rhombohedral tristrontium aluminate [R3c, No. 161]
functional: HSE06
computed E_g (direct): 5.15 eV
computed E_gap with SO coupling: 5.15 eV
measured: Sr3Al2O6 (Pa-3): band gap = 6.3 eV

rhombohedral calcium metastannate [R-3, No. 148]
functional: HSE06
computed E_g (direct): 5.06 eV

orthorhombic Sr3PbO4 [Pmn21, No. 31]
functional: HSE06
computed E_g (direct): 3.42 eV

Mg3WN4 [Pmn21]
functional: r²SCANh
computed E_g (direct): 4.95 eV
computed E_gap with SO coupling: 4.82 eV
ρ: 5.08 g/cc
ΔE vs. competing phases: -144 meV per atom

monoclinic Ag3PbP7 [P21/m, No. 11]
functional: HSE06
computed E_g (direct): 1.27 eV

arsenopyrite-type RuAsS
functional: HSE06
computed E_g (direct): 1.94 eV
computed E_gap with SO coupling: 1.52 eV
measured: optical gap = 1.2 eV (arsenopyrite type, 298 K, approximate, diffuse reflectance)

Ag2CdSiS4 [I-42m]
functional: r²SCANh
computed E_g (direct): 2.22 eV
computed E_gap with SO coupling: 2.06 eV
ρ: 4.52 g/cc
ΔE vs. competing phases: 15 meV per atom
measured: Ag2CdSiS4 (Pmn21): band gap = 2.56 eV (powder, diffuse reflectance)

monoclinic CuAlTeS [Cc, No. 9]
functional: HSE06
computed E_g (direct): 2.51 eV
computed E_gap with SO coupling: 2.45 eV

monoclinic Ca2Mn3O8 [C2/m, No. 12]
functional: r²SCAN+U
computed E_g (direct): 2.15 eV

orthorhombic CoTe2O5 [Pbcn, No. 60]
functional: r²SCAN+U
computed E_g (direct): 2.53 eV

tetragonal Mg2HgZnTe4 [I-42m, No. 121]
functional: HSE06
computed E_g (direct): 1.85 eV

tetragonal praseodymium oxytelluride [I4/mmm, No. 139]
functional: r2SCAN
remark: 4f levels left out
computed E_g (direct): 2.63 eV

monoclinic dialuminum tritelluride [Cc, No. 9]
functional: HSE06
computed E_g (direct): 2.31 eV
computed E_gap with SO coupling: 2.00 eV
measured: Al2Te3 (hexagonal, P63mc): band gap = 2.2 eV; Al2Te3 (phase not stated): band gap = 2.4 eV

hexagonal Ca2PtO4 [P-62m, No. 189]
functional: HSE06
computed E_g (direct): 3.07 eV
ρ: 6.64 g/cc
ΔE vs. competing phases: 57 meV per atom

monoclinic B2C18O4F12 [P21/c, No. 14]
functional: HSE06
computed E_g (direct): 1.94 eV

rock-salt germanium(II) selenide [Fm-3m, No. 225]
functional: HSE06
computed E_g (direct): 0.15 eV
measured: GeSe (orthorhombic layered, Pnma): smallest direct gap = 1.21 eV (300 K, photoreflectance)

trigonal BaCa2I6 [P-31m, No. 162]
functional: HSE06
computed E_g (direct): 4.94 eV
computed E_gap with SO coupling: 4.56 eV

tetragonal Ag2MgSiSe4 [I-4, No. 82]
functional: r²SCAN+rVV10
computed E_g (direct): 1.69 eV

spinel cadmium aluminum oxide
functional: HSE06
computed E_g (direct): 4.49 eV
computed E_gap with SO coupling: 4.49 eV

orthorhombic CsSrP [Pnma, No. 62]
functional: HSE06
computed E_g (direct): 2.37 eV
computed E_gap with SO coupling: 2.31 eV

triclinic La12Ga20O47S [P1, No. 1]
functional: HSE06
computed E_g (direct): 3.96 eV
computed E_gap with SO coupling: 3.96 eV
ρ: 6.22 g/cc
ΔE vs. competing phases: 20 meV per atom

tetragonal Li2BaTa2O7 [I4/mmm, No. 139]
functional: HSE06
computed E_g (direct): 4.05 eV

monoclinic Na3Mn2SbO6 [C2/m, No. 12]
functional: HSE06
computed E_g (direct): 2.69 eV

orthorhombic Gd3VO6 [Cmc21, No. 36]
functional: HSE06
computed E_g (direct): 3.04 eV